How well do first-principles methods describe EuCuScS3 (Cmcm)?

### Band gap
| source | value | notes |
|---|---|---|
| r2SCAN+rVV10 | 0.12 eV | calculated |
| r2SCAN | 0.14 eV | calculated |
| HSE06 | 1.40 eV | calculated |
| expt. | 1.63 eV | powder, diffuse reflectance |